First-principles data

ordered Hg$_{0.5}$Cd$_{0.5}$S$_{0.5}$Te$_{0.5}$ [R3m, #160] by PET-MAD-S 1.6 (machine-learned potential) => E$_{f}$ -0.39 eV/atom
TiNbCu4Al2 [Pmm2] by LAK => average DOS within approximately ±0.2 eV of the Fermi level 0.653 states/eV per atom
Ba-Zn-Ag compound BaZnAg$_{3}$ [I4mm, #107] by HSE06 hybrid DFT => lowest Γ-point phonon frequency excluding acoustic modes (imaginary reported as negative) 25.57 1/cm
tantalum carbide TaC [Cmcm, #63] by r2SCAN meta-GGA (remark: without LO-TO splitting) => highest optical phonon frequency at Γ 604 1/cm
ClI$_{2}$Sc [C2/m, #12] by r²SCAN+rVV10 => volume per atom 35.6 Å3/atom
CdIn2GeSb2As2 [Fmm2] by r2SCAN meta-GGA => E$_{f}$ -0.17 eV/atom
yttrium aluminum nitride Y$_{5}$AlN$_{6}$ [Cmmm, #65], cell parameters taken from Sc$_{5}$AlN$_{6}$ by r2SCAN meta-GGA => lowest Γ-point phonon frequency excluding acoustic modes (imaginary reported as negative) -295.8 1/cm
ordered In$_{0.5}$Ga$_{0.5}$P [P3m1, #156], -2.25% [1$\bar{1}$00] uniaxial strain by DFT (PBEsol) => calculated energy band gap 0.56 eV; vs experimental value: unstrained In0.5Ga0.5P (phase not stated): band gap = 1.86 eV (lattice-matched to GaAs; varies with ordering)
CaCuBiTe3 [P21/m] by HSE06 hybrid DFT => calculated smallest valence-to-conduction band gap at the same k-point 1.558 eV
Sr2Ca2SbBiO [I4mm], +1% uniaxial strain along [001] by rev-vdW-DF2 => calculated smallest valence-to-conduction band gap at the same k-point 0.822 eV
MgScPt [Cmcm] by DFT-LDA (remark: doubtful: it includes the strain energy of another functional's geometry) => E$_{f}$ -0.86 eV/atom
WC-type NW by r2SCAN meta-GGA => incompressibility 400 GPa; vs experimental value: bulk modulus = 383 GPa
Rh-Cu-Al compound Rh$_{4}$CuAl$_{5}$ [P$\bar{6}$m2, #187] by vdW-DF-C09 => E$_{f}$ -0.62 eV/atom
H$_{2}$S$_{3}$SeY$_{2}$ [Pm, #6], +1.5% axial strain along [010] at fixed cross-section by HSE06+D3(BJ) (remark: without LO-TO splitting) => highest optical phonon frequency at Γ 2669 1/cm
manganese aluminum silicide MnAlSi [Pnma, #62] by HSE06 hybrid DFT => calculated energy band gap 1.96 eV
ordered BaZr$_{0.5}$Ti$_{0.5}$Se$_{3}$ [Fm$\bar{3}$m, #225] by r²SCAN+rVV10 => E$_{f}$ -1.78 eV/atom